Within r2SCAN shifted to the HSE06 gap, KCO<sub>2</sub>N<sub>3</sub> (P2<sub>1</sub>/c) is found to have a refractive index at 589 nm at 12° to the c axis of 1.51, a refractive index along the b axis at 589 nm of 1.61 and an index of refraction at 31° to the a-axis for a wavelength of 589 nm of 2.02.
MgPd<sub>4</sub>Au<sub>3</sub> (I4/mmm) was studied in r²SCAN, where its 4d-projected local density of states at the Fermi level per eV per palladium atom equals 0.41 and its 5d-projected local density of states at the Fermi level per eV per gold atom equals 0.092.
Within r²SCAN, Sc<sub>2</sub>Rh<sub>2</sub>In<sub>3</sub> (C2/m) is found to have a dip position in the reflection spectrum of 600 nm and a reflectance at the dip minimum of 46 %.
Ag4Sn2Te5 (R-3m) was studied in r2SCAN+rVV10, where its 4d-projected local density of states at the Fermi level per eV per silver atom equals 0.19, its 5s-projected local density of states at the Fermi level per eV per tin atom equals 0.17, its 5p-projected local density of states at the Fermi level per eV per tin atom equals 0.084, its 5s-projected local density of states at the Fermi level per eV per tellurium atom equals 0.006 and its 5p-projected local density of states at the Fermi level per eV per tellurium atom equals 0.74.
ordered Mg<sub>0.5</sub>Cd<sub>0.5</sub>S (Pna2<sub>1</sub>) was studied in r²SCAN, where its elastic constant C<sub>11</sub> equals 86.7 GPa, its elastic constant C<sub>12</sub> equals 50.2 GPa, its elastic constant C<sub>13</sub> equals 43.3 GPa, its elastic constant C<sub>22</sub> equals 86.3 GPa, its elastic constant C<sub>23</sub> equals 43.3 GPa and its elastic constant C<sub>33</sub> equals 93.0 GPa.
Within r2SCAN+rVV10, C<sub>4</sub>H<sub>8</sub>Br<sub>2</sub>CdO<sub>4</sub>Pb<sub>2</sub> (P-1) is found to have a volume per atom of 13.7 Å^3/atom. When C4H8Br2CdO4Pb2 (P-1) is measured, the volume is 14.27 Å³/atom (293 K, diffraction).
Ti<sub>2</sub>NbZn<sub>3</sub> (P4/mmm) was studied in r²SCAN, where its principal component of the electric field gradient at the titanium site equals 1.76 ×10²¹ V/m², its titanium electric field gradient (EFG) asymmetry parameter equals 0.00, its unsigned quadrupole coupling constant (QCC) of Ti equals 10.5 MHz, its max. NQR freq. (Ti) equals 2.25 MHz, its principal component of the electric field gradient at the niobium site equals 7.17 ×10²¹ V/m² and its niobium electric field gradient (EFG) asymmetry parameter equals 0.00.
Cu6OF11 (P1) was studied in r²SCAN, where its shear elastic modulus equals 32.0 GPa, its Young's modulus equals 86.6 GPa, its Poisson ratio (ν) equals 0.36, its crystal density equals 5.02 g/cc, its bulk modulus equals 96.4 GPa and its A^U equals 2.5.
LiAgPdF<sub>6</sub> (P-31c) was studied in r2SCAN shifted to the HSE06 gap, where its n(0) equals 2.19, its electronic dielectric constant equals 4.82, its n(589 nm) equals 3.26, its long-wavelength birefringence equals 0.128, its optical anisotropy Δn (589 nm) equals 0.458 and its direct absorption edge (α = 1 μm⁻¹) equals 2.20 eV.
Within r²SCAN, LaYMn<sub>2</sub>Si<sub>2</sub> (P4mm) is found to have a net magnetic moment μ of 0.00 μB/atom.
TlPbRhF6 (P-31c) was studied in r2SCAN shifted to the HSE06 gap, where its n(0) equals 1.71, its electronic dielectric constant equals 2.94, its n(589 nm) equals 1.75, its long-wavelength birefringence equals 0.038, its optical anisotropy Δn (589 nm) equals 0.039 and its Abbe's number equals 29.
Within r²SCAN, MgAg<sub>2</sub>Ga<sub>5</sub> (Pbam) is found to have an average atomic basin volume of magnesium from Bader analysis of 6.2 Å^3, an average atomic basin volume of silver from Bader analysis of 21.0 Å^3 and an average atomic basin volume of gallium from Bader analysis of 18.8 Å^3.
La2GaAl2Si (P-6m2) was studied in r²SCAN, where its bulk modulus B equals 75 GPa.
CuNi<sub>2</sub>Mn<sub>3</sub>(PO<sub>4</sub>)<sub>6</sub> (P1) was studied in r2SCAN+U, where its energy separation between the spin-up and spin-down valence band maxima equals 0.43 eV and its spin splitting between the conduction band edges equals 0.93 eV.
Ag<sub>5</sub>Hg<sub>4</sub>P<sub>8</sub>Cl<sub>5</sub> (C2/m) was studied in r²SCAN, where its elastic constant C<sub>11</sub> equals 91.2 GPa, its elastic constant C<sub>12</sub> equals 45.6 GPa, its elastic constant C<sub>13</sub> equals 35.1 GPa, its elastic constant C<sub>22</sub> equals 84.2 GPa, its elastic constant C<sub>23</sub> equals 38.9 GPa and its elastic constant C<sub>33</sub> equals 114 GPa.
Ta<sub>7</sub>Mo (Pmmm) was studied in r²SCAN, where its number of 5d electrons per tantalum atom in filled states equals 4.0, its centre of gravity of the occupied Ta 5d states with respect to the Fermi energy equals -1.80 eV, its number of 4d electrons per molybdenum atom in filled states equals 5.4 and its centre of gravity of the occupied Mo 4d states with respect to the Fermi energy equals -1.95 eV.
Within r²SCAN, Sc4SnCSb (Cmcm) is found to have an imaginary part of the dielectric constant due to interband transitions at 3 eV of 12 and an imaginary part of the dielectric constant due to interband transitions at 5 eV of 8.5.
Y<sub>5</sub>Sb<sub>3</sub> (Pnma) was studied in r2SCAN+rVV10, where its electron count per formula unit in the interstitial region equals 0.25.
Y<sub>3</sub>MgPd<sub>8</sub> (R3m) was studied in r²SCAN, where its dip position in the reflection spectrum equals 740 nm and its reflectance at the dip minimum equals 54 %.
Within r2SCAN+rVV10 shifted to the HSE06 gap, C<sub>19</sub>H<sub>14</sub>NP (P-1) is found to have a direct absorption edge (α = 1 μm⁻¹) of 3.73 eV, a calculated offset of the absorption onset above the band gap of 0.05 eV, a direct absorption edge (α = 10 μm⁻¹) of 4.00 eV, an α<sub>dir</sub>(589 nm) of 0.00 per μm and a theoretical maximum power conversion efficiency of a 0.5 μm thick solar cell from direct absorption of 0.5 %.
MoP (Pnma) was studied in r²SCAN, where its imaginary part of the dielectric constant due to interband transitions at 0.5 eV equals 44, its imaginary part of the dielectric constant due to interband transitions at 0.75 eV equals 38, its imaginary part of the dielectric constant due to interband transitions at 1 eV equals 28, its imaginary part of the dielectric constant due to interband transitions at 1.25 eV equals 29, its imaginary part of the dielectric constant due to interband transitions at 1.5 eV equals 33 and its imaginary part of the dielectric constant due to interband transitions at 2 eV equals 22.
Ti<sub>3</sub>CoAl<sub>2</sub>C (Fd-3m) was studied in r²SCAN, where its spectral reflectance R(λ) at 450 nm equals 46 %, its spectral reflectance R(λ) at 550 nm equals 50 %, its spectral reflectance R(λ) at 633 nm equals 51 % and its spectral reflectance R(λ) at 650 nm equals 53 %.
Within r²SCAN, Hf<sub>2</sub>VAuC (P4/mmm) is found to have an absolute local spin moment on V including SOC of 1.21 μB.
Within r²SCAN, CaAu<sub>11</sub>Sn (C2/m) is found to have a σ<sub>abs</sub>/V for a small spherical nanoparticle in water at λ = 400–700 nm of 25 μm²/μm³ and a σ<sub>abs</sub>/V for a small spherical nanoparticle in water at λ = 700–1350 nm of 3.1 μm²/μm³.
Within r²SCAN, ZrCo<sub>2</sub>Pt (P4/mmm) is found to have a net magnetic moment μ of 0.45 μB/atom.
RbLi2(OH)3 (P21/m) was studied in r²SCAN, where its energy above the hull (EAH) equals 0.0 meV per atom, its E<sub>coh</sub> per atom equals 3.75 eV/atom and its crystal density equals 2.75 g/cc.
Within r²SCAN, YSc<sub>5</sub>Mg<sub>4</sub> (P4/mmm) is found to have a ΔH<sub>f</sub> of -0.01 eV/atom.
Na2Be2Si3O9 (Pnma) was studied in r2SCAN shifted to the HSE06 gap, where its direct absorption edge (α = 1 μm⁻¹) equals 7.54 eV, its calculated offset of the absorption onset above the band gap equals 1.12 eV, its direct absorption edge (α = 10 μm⁻¹) equals 8.35 eV, its α<sub>dir</sub>(589 nm) equals 0.00 per μm and its theoretical maximum power conversion efficiency of a 0.5 μm thick solar cell from direct absorption equals 0.0 %.
La2Co3 (Cmce) was studied in r²SCAN, where its mean imaginary part of the interband dielectric function from 800 to 2500 nm equals 37.
Fe (Fd-3m) was studied in r²SCAN, where its plasma frequency equals 5.21 eV, its root mean square (RMS) electron velocity on the Fermi surface equals 7.99 ×10⁵ m/s, its ρ<sub>0</sub> × λ equals 15.8 ×10⁻¹⁶ Ω m² and its transport spin polarisation equals 78 %. When Fe (Im-3m) is measured, the plasma energy is 4.1 eV.
Within r²SCAN, Mo3Co2N (P4132) is found to have a shear elastic modulus of 97.1 GPa, a Young's modulus of 261 GPa, a Poisson ratio (ν) of 0.34, a crystal density of 9.54 g/cc, a bulk modulus of 279 GPa and an A^U of 0.23.
AgNi<sub>2</sub>VSe<sub>4</sub> (P-42m) was studied in r²SCAN, where its number of 4d electrons per silver atom in filled states equals 9.8, its centre of gravity of the occupied Ag 4d states with respect to the Fermi energy equals -4.55 eV, its number of 3d electrons per nickel atom in filled states equals 8.7, its centre of gravity of the occupied Ni 3d states with respect to the Fermi energy equals -2.04 eV, its number of 3d electrons per vanadium atom in filled states equals 4.0 and its centre of gravity of the occupied V 3d states with respect to the Fermi energy equals -2.50 eV.